Benchmark for hauerite (MnS2) (Pa-3)

Band gap
- calculated, revTPSS: 0.46 eV
- calculated, DFT-LDA: 0.00 eV
- calculated, GGA-PBE: 0.24 eV
- calculated, optB86b-vdW: 0.00 eV
- calculated, r²SCAN: 1.08 eV
- calculated, PBE+D3: 0.00 eV
- calculated, HSE: 2.21 eV
- calculated, GGA-PBEsol: 0.00 eV
- calculated, PBE0: 3.07 eV
- calculated, r2SCAN+rVV10: 0.98 eV
- calculated, AM05: 0.00 eV
- calculated, RPBE: 0.62 eV
- calculated, SCAN: 1.05 eV
- calculated, revPBE: 0.53 eV
- measured: 2.0 eV (approximate value quoted from Zhou et al.)

Highest zone-center phonon (calculated without LO-TO splitting)
- calculated, r²SCAN: 478 cm⁻¹
- measured: 480 cm⁻¹ (pyrite, powder, Raman scattering in diamond anvil cell)

Formation energy
- calculated, GGA-PBEsol: -0.581 eV/atom
- calculated, OFR2: -0.498 eV/atom
- calculated, PET-OMATPES (a learned potential that was trained on r2SCAN), at its own relaxed structure and not DFT's: -0.746 eV/atom
- calculated, MACE-MPA-0 (a learned potential that was trained on PBE), at its own relaxed structure and not DFT's: -0.331 eV/atom
- calculated, DFT-LDA: -0.629 eV/atom
- calculated, r²SCAN: -0.718 eV/atom
- calculated, vdW-DF-cx: -0.608 eV/atom
- calculated, r2SCAN+D4: -0.76 eV/atom
- calculated, GGA-PBE: -0.347 eV/atom
- calculated, BEEF-vdW: -0.473 eV/atom
- calculated, HSE: -0.77 eV/atom
- calculated, BEEF-vdW, with its ensemble's spread: -0.473 eV/atom
- calculated, PBE0: -0.782 eV/atom
- calculated, vdW-DF3-opt2: -0.603 eV/atom
- measured: -225.71 kJ/mol, or -0.77978 eV/atom (formation enthalpy, 298 K)